{"compound": "KSbSe2(001) surface", "space_group": "P2/c", "system": "12.5 Å film", "method": "DFT-PBE", "E_vac − E_VBM [eV]": 4.83}
{"compound": "Ga2PSb", "system": "(11-20) film, about 8 Å thick ({110} on the underlying cubic axes)", "method": "DFT (LDA)", "E_vac − E_VBM [eV]": 5.04}
{"compound": "4H-silicon carbide(10-10) surface", "system": "5.4 Å film, hydrogen-capped", "method": "DFT-PBEsol", "E_vac − E_VBM [eV]": 5.08}
{"compound": "Ge2N2O(110) surface", "space_group": "Cmc21", "system": "14.8 Å film", "method": "HSE06@PBE", "E_vac − E_VBM [eV]": 7.54}
{"compound": "wurtzite cadmium sulfide(11-20) surface", "system": "10.3 Å film", "method": "DFT-PBEsol", "E_vac − E_VBM [eV]": 6.06, "lab value": "CdS (P63mc): ionisation energy 7.26 eV (photoemission)"}
{"compound": "Gd2O3", "system": "(0001) film, about 12 Å thick, with S for the outermost O", "method": "DFT-PBEsol", "E_vac − E_VBM [eV]": 7.26}
{"compound": "monoclinic HfO2", "space_group": "P21/c", "system": "(001) surface, 7.9 Å film", "method": "DFT-PBEsol", "remark": "doubtful: a label or description may not fit the structure that was computed", "E_vac − E_VBM [eV]": 7.23}
{"compound": "BiSb7Te12", "space_group": "R3m", "system": "sheet, 1 layer", "method": "HSE03", "E_vac − E_VBM [eV]": 5.09}
{"compound": "WMo2S2Se4", "space_group": "Cm", "system": "sheet, 2 layers", "method": "optB88-vdW", "remark": "doubtful", "E_vac − E_VBM [eV]": 5.25}
{"compound": "AlIn5As6(010) surface", "space_group": "Cm", "system": "6.4 Å film", "method": "DFT-PBE", "E_vac − E_VBM [eV]": 4.99}
{"compound": "HfTiS4(010) surface", "space_group": "Pc", "system": "6.2 Å film", "method": "DFT (r2SCAN)", "E_vac − E_VBM [eV]": 6.92}
{"compound": "ZnSiN2", "space_group": "P3m1", "system": "(11-20) surface, 6.1 Å film", "method": "DFT-PBE", "E_vac − E_VBM [eV]": 5.38}
{"compound": "InAs (indium arsenide)", "system": "(110) surface, 8.6 Å film", "method": "DFT-PBEsol", "E_vac − E_VBM [eV]": 4.92, "lab value": "ionisation energy 5.42 eV ((110) face)"}
{"compound": "BeZnO2", "space_group": "P3m1", "system": "(11-20) surface, 4.5 Å film", "method": "DFT-PBE", "E_vac − E_VBM [eV]": 6.20}
{"compound": "Cd2As2O7 (cadmium pyroarsenate)", "system": "(110) film, about 11 Å thick, with S for the outermost O", "method": "PBEsol+D3(BJ)", "E_vac − E_VBM [eV]": 6.72}
{"compound": "HfC (hafnium carbide)", "space_group": "P63/mmc", "system": "(0001) surface, 11.6 Å film", "method": "DFT (r2SCAN)", "E_vac − E_VBM [eV]": 4.04}
{"compound": "In3PAsSb(100) surface", "space_group": "Imm2", "system": "4.4 Å film", "method": "LAK", "E_vac − E_VBM [eV]": 4.90}
{"compound": "In2AlP3(010) surface", "space_group": "Imm2", "system": "6.1 Å film", "method": "PBE+D3(BJ)", "E_vac − E_VBM [eV]": 5.16}
{"compound": "SiGeO4", "space_group": "P-421m", "system": "(100) surface, 4.4 Å film", "method": "PBE+D3(BJ)", "E_vac − E_VBM [eV]": 7.84}
{"compound": "Cd5S4Se(11-20) surface", "space_group": "R3m", "system": "8.3 Å film", "method": "DFT-PBEsol", "E_vac − E_VBM [eV]": 5.93}
{"compound": "BiSb3Se4Te2", "space_group": "Pm", "system": "sheet, 1 layer", "method": "PBE+D3(BJ)", "E_vac − E_VBM [eV]": 5.53}
{"compound": "GaAl3Sb4(11-20) surface", "space_group": "R3m", "system": "8.7 Å film", "method": "BLYP+D3", "E_vac − E_VBM [eV]": 4.37}
{"compound": "SnSi2Ge3(010) surface", "space_group": "Imm2", "system": "6.1 Å film, hydrogen-capped", "method": "DFT-PBEsol", "E_vac − E_VBM [eV]": 4.26}
{"compound": "TiO2 (titanium dioxide)", "space_group": "P3121", "system": "(10-11) surface, 7.8 Å film", "method": "DFT-PBEsol", "E_vac − E_VBM [eV]": 7.92, "lab value": "TiO2 (phase not stated): ionisation energy 7.3 eV"}
{"compound": "PbO (lead(II) oxide)", "space_group": "Pmn21", "system": "sheet, 1 layer", "method": "HSE06@PBE", "E_vac − E_VBM [eV]": 5.52}
{"compound": "WSSe", "space_group": "P-3m1", "system": "sheet, 2 layers", "method": "hybrid DFT (HSE06)", "E_vac − E_VBM [eV]": 6.03}
{"compound": "hexagonal diamond silicon(0001) surface", "space_group": "P63/mmc", "system": "9.5 Å film, hydrogen-capped", "method": "DFT-PBE", "E_vac − E_VBM [eV]": 4.64}
{"compound": "GaAs (gallium arsenide)", "system": "(110) surface, 4.0 Å film", "method": "revTPSS", "E_vac − E_VBM [eV]": 5.24, "lab value": "ionisation energy 5.5 eV (zinc blende, single crystal, (110) face, cleaved in UHV)"}
{"compound": "BiSbI2Br4", "system": "sheet", "method": "DFT (LDA)", "E_vac − E_VBM [eV]": 6.59}
{"compound": "ZnGeN2 (zinc germanium nitride)", "space_group": "R3m", "system": "(11-20) surface, 6.4 Å film", "method": "DFT (LDA)", "E_vac − E_VBM [eV]": 5.93}
{"compound": "FePSe3", "space_group": "R-3", "system": "sheet, 1 layer", "method": "PBE+D3(BJ)", "remark": "doubtful", "E_vac − E_VBM [eV]": 4.74}
{"compound": "3R-molybdenum disulfide", "system": "sheet, 2 layers", "method": "DFT (r2SCAN)", "remark": "doubtful", "E_vac − E_VBM [eV]": 5.54, "lab value": "MoS2 (2H monolayer, P63/mmc): ionisation energy 6.02 eV (monolayer, UPS)"}